Computed values

When rock-salt chromium nitride (Fm3̄m, No. 225) is calculated with DFT-PBEsol (remark: not the ground state), the D(E) averaged from about 0.2 eV below to about 0.2 eV above E_F is 1.159 states/eV per atom, the electron spin polarization in an energy window around E_F is 55.36 % and the largest local magnetic moment (spin contribution) is 1.748 Bohr magnetons. Experiment gives CrN (Fm-3m) an ordered moment of 2.4 μB (for Cr, in the orthorhombic phase below the Néel point, by neutron diffraction).
When gallium phosphide (F4̄3m, No. 216) (with the lattice vectors of InP) is calculated with DFT-PBE, the bulk modulus B is 19 GPa. Experiment gives unstrained GaP (cubic, F-43m) a bulk modulus of 89 GPa.
We ran DFT (LDA) on InGaAsSb (R3m) (+0.75% uniaxial strain along [11-20]) and found that its V/N is 27.8 Å³ per atom.
When ordered Sn₀.₄₃₇₅Ge₀.₁₈₇₅Si₀.₃₇₅ (Pm, No. 6) ((010) plane strained biaxially by +3%) is calculated with PET-MAD-S 1.6 (machine-learned potential), the V/N is 27.9 Å³ per atom.
We ran DFT-PBEsol on rock-salt vanadium monoxide (Fm3̄m, No. 225) (remark: not the ground state; doubtful: the cell is unstable against strain in DFT) and found that its elastic stiffness constant C11 is 515.1 GPa, its elastic stiffness constant C12 is 154.6 GPa and its elastic stiffness constant C44 is -71.76 GPa.
We ran DFT-PBE on CoNiGeSi (Pmn2₁, No. 31) (+2.4% strain applied along the [010] axis) and found that its D(E) averaged from about 0.2 eV below to about 0.2 eV above E_F is 0.366 states/eV per atom, its energy relative to the unstrained structure is 2.302 meV per atom and its σ_uniaxial (tensile > 0) is 2.466 GPa.
We ran PBEsol+D3(BJ) on ordered AlP₀.₂₅As₀.₇₅ (Pmm2, No. 25) ((001) plane strained biaxially by +2%) and found that its effective mass of electrons is 0.33 m₀.
We ran PW91 on CsSr₂AsCl₂ (P6̄m2, No. 187) and found that its ΔE_f is -1.74 eV per atom.
We ran SevenNet-0 (machine-learned potential) on InGa₂YN₄ (P4̄2m, No. 111) and found that its Voigt–Reuss–Hill shear modulus is 47.14 GPa, its VRH-averaged elastic modulus E is 125.5 GPa, its elastic stiffness constant C11 is 162.3 GPa, its elastic stiffness constant C12 is 101.9 GPa, its elastic stiffness constant C13 is 104.4 GPa and its elastic stiffness constant C33 is 169.3 GPa.
When monoclinic hafnia (-1.5% biaxial strain parallel to (100), zero out-of-plane strain) is calculated with DFT-PBEsol, the computed energy band gap is 4.03 eV. Experimentally, unstrained HfO2 (monoclinic, P21/c) has a band gap of 6.0 eV (approximate).
We ran PET-OMAD-S (machine-learned potential) on PbCdTe₂ (R3̄m, No. 166) ((112̄0) plane strained biaxially by +1%) and found that its energy relative to the unstrained structure is 1.306 meV per atom and its average in-plane stress (tensile positive) is 0.671 GPa.
We ran DFT-PBEsol on AlTiNbO₆ (P4₂nm, No. 102) and found that its effective mass of electrons is 1.24 m₀.
When ordered Cd₀.₂₅Zn₀.₇₅O (Cm, No. 8) is calculated with PET-OMAD-S+D3(BJ) (machine-learned potential), the V/N is 12.6 Å³ per atom.
We ran DFT-PBEsol on V (Im-3m) and found that its V/N is 13.1 Å³ per atom. Experiment gives V (Im-3m) a volume of 13.94 Å³/atom (diffraction).
When wurtzite magnesium oxide (P6₃mc, No. 186) (+3% biaxial strain parallel to (112̄0), zero out-of-plane strain) is calculated with MACE-MPA-0 (machine-learned potential), the energy relative to the unstrained structure is 16.37 meV per atom and the average in-plane stress (tensile positive) is 6.657 GPa.
When AuCrC₂O₆ (R3̄, No. 148) is calculated with WC (remark: doubtful: it includes the strain energy of another functional's geometry), the ΔE_f is -1.17 eV per atom.